{"formula": "tetragonal ScCo2Sn3", "sg": "P-4m2, tetragonal", "xc": "DFT-r2SCAN", "net magnetic moment μ [Bohr magnetons per atom]": 0.00}
{"formula": "monoclinic BaCO2F2", "sg": "C2/m, monoclinic", "xc": "DFT-HSE06", "computed Eg (direct) [eV]": 7.27}
{"formula": "orthorhombic LaPtIn2", "sg": "Cmcm, orthorhombic", "xc": "DFT-PBE", "mass per unit volume [g/cc]": 9.67, "energy relative to the most stable decomposition products [meV/atom]": 13, "cohesive energy per atom [eV per atom]": 4.36, "total density of states (TDOS) at EF [per eV per atom]": 0.77}
{"formula": "trigonal HfPS2", "sg": "P-3m1, trigonal", "xc": "DFT-HSE06", "computed Eg (direct) [eV]": 1.53}
{"formula": "cubic Li7Ir", "sg": "Fm-3m, cubic", "xc": "DFT-r2SCAN", "computed band gap [eV]": 0.00}
{"formula": "orthorhombic LiTiVO4", "sg": "Pmc21, orthorhombic", "xc": "DFT-r2SCAN", "formation energy [eV per atom]": -2.88}
{"formula": "triclinic CoCrVO7", "sg": "P1, triclinic", "xc": "r²SCAN+U", "mass per unit volume [g/cc]": 3.44, "energy relative to the most stable decomposition products [meV/atom]": 66}
{"formula": "Na4WO5", "sg": "I4", "xc": "DFT-HSE06", "computed band gap [eV]": 5.22}
{"formula": "tetragonal Mn4Os", "sg": "I4/m, tetragonal", "xc": "DFT-r2SCAN", "mass per unit volume [g/cc]": 9.82, "cohesive energy per atom [eV per atom]": 4.27, "total density of states (TDOS) at EF [per eV per atom]": 0.57}
{"formula": "LaGdO3", "sg": "P3m1", "xc": "DFT-r2SCAN", "mass per unit volume [g/cc]": 7.46, "energy relative to the most stable decomposition products [meV/atom]": 30, "cohesive energy per atom [eV per atom]": 6.97}
{"formula": "hexagonal Li12Ca4La", "sg": "P-6m2, hexagonal", "xc": "DFT-r2SCAN", "cell volume per atom [Å^3/atom]": 27.7}
{"formula": "orthorhombic LaFePt4", "sg": "Cmmm, orthorhombic", "xc": "DFT-r2SCAN", "mass per unit volume [g/cc]": 14.81, "energy relative to the most stable decomposition products [meV/atom]": -3, "cohesive energy per atom [eV per atom]": 6.02, "total density of states (TDOS) at EF [per eV per atom]": 0.51}
{"formula": "Pd2Au7P", "sg": "P-6m2", "xc": "DFT-r2SCAN", "G-modulus [GPa]": 20, "Young's modulus of elasticity [GPa]": 58}
{"formula": "orthorhombic lanthanum cobaltite (LaCoO3)", "sg": "Pnma, orthorhombic", "experiment": "LaCoO3 (phase not stated): saturation moment per atom 0.14 μB (epitaxial film under tensile strain)", "xc": "DFT-r2SCAN", "largest local moment [μB]": 2.80, "magnetization [T]": 0.41, "energy by which FM order is favored over the best competing order [meV per magnetic atom]": 27}
{"formula": "monoclinic Li4NiFe3O8", "sg": "C2/m, monoclinic", "xc": "r²SCAN+U", "net magnetic moment μ [Bohr magnetons per atom]": 0.00}
{"formula": "elpasolite (dipotassium sodium hexafluoroaluminate)", "xc": "DFT-PBE", "G-modulus [GPa]": 26.6, "Young's modulus of elasticity [GPa]": 66}
{"formula": "CrNbF6", "sg": "P-1", "xc": "r²SCAN+rVV10", "formation energy [eV per atom]": -3.07}
{"formula": "rhombohedral palladium trifluoride (PdF3)", "sg": "R-3, rhombohedral", "experiment": "saturation moment per atom 0.225 μB (LiSbF6 type, 4.2 K, magnetization vs 1/H)", "xc": "DFT-HSE06", "net magnetic moment μ [Bohr magnetons per atom]": 0.25}
{"formula": "KInTe2", "sg": "I-42d", "experiment": "KInTe2 (I4/mcm): volume 33.53 Å³/atom (diffraction)", "xc": "DFT-HSE06", "cell volume per atom [Å^3/atom]": 41.6}
{"formula": "rhombohedral Lu4Hf3O12", "sg": "R3, rhombohedral", "xc": "DFT-r2SCAN", "mass per unit volume [g/cc]": 9.99, "energy relative to the most stable decomposition products [meV/atom]": 23, "cohesive energy per atom [eV per atom]": 7.54}
{"formula": "MgCrF6", "sg": "R-3", "xc": "DFT-HSE06", "computed Eg (direct) [eV]": 3.29}
{"formula": "BaLa2ZnO5", "sg": "I4/mcm", "xc": "DFT-r2SCAN", "G-modulus [GPa]": 59, "Young's modulus of elasticity [GPa]": 152}
{"formula": "orthorhombic Na2Ag2O3", "sg": "Pmma, orthorhombic", "xc": "DFT-r2SCAN", "net magnetic moment μ [Bohr magnetons per atom]": 0.00}
{"formula": "tetragonal Y2Au2In", "sg": "P4/mbm, tetragonal", "xc": "DFT-r2SCAN", "bulk modulus [GPa]": 89}
{"formula": "calomel (mercury(I) chloride)", "experiment": "volume 27.35 Å³/atom (diffraction)", "xc": "r²SCAN+D4", "cell volume per atom [Å^3/atom]": 27.5}
{"formula": "monoclinic SiPN3", "sg": "P21, monoclinic", "xc": "G0W0 from r²SCAN, before the exciton", "computed Eg (G0W0, no excitonic correction) [eV]": 6.70}
{"formula": "tetragonal Ag2LaO4", "sg": "I41/a, tetragonal", "xc": "DFT-PBE", "formation energy [eV per atom]": -1.31}
{"formula": "tetragonal Tl3NpF8", "sg": "I4/mmm, tetragonal", "xc": "DFT-r2SCAN", "computed Eg (direct) [eV]": 0.65}
{"formula": "Er2MgSe4", "sg": "Fd-3m", "xc": "DFT-PBE", "cell volume per atom [Å^3/atom]": 27.9}
{"formula": "hexagonal Y3Pd2PtAl3", "sg": "P-62m, hexagonal", "case": "spin polarisation off", "xc": "DFT-r2SCAN", "mass per unit volume [g/cc]": 7.04, "cohesive energy per atom [eV per atom]": 5.12, "total density of states (TDOS) at EF [per eV per atom]": 0.66}
{"formula": "rhombohedral CaSn(BO3)2", "sg": "R-3, rhombohedral", "experiment": "volume 10.96 Å³/atom (diffraction)", "xc": "DFT-PBE", "cell volume per atom [Å^3/atom]": 11.4}
{"formula": "Zr2N2Se", "sg": "P-3m1", "xc": "r²SCAN+rVV10", "formation energy [eV per atom]": -1.93}